chromium sulfide CrS in P63/mmc by PBEsol (remark: not the ground state) → volume 13.4 Å³/atom; vs measured: volume 14.81 Å³/atom (diffraction)
scandium tantalum phosphide ScTaP2 in P4/mmm by r2SCAN+SOC → volume 17.0 Å³/atom
AlGeSi2 in Cm by r2SCAN → volume 17.1 Å³/atom
InVSe2 in P-6m2 by PBEsol → volume 20.9 Å³/atom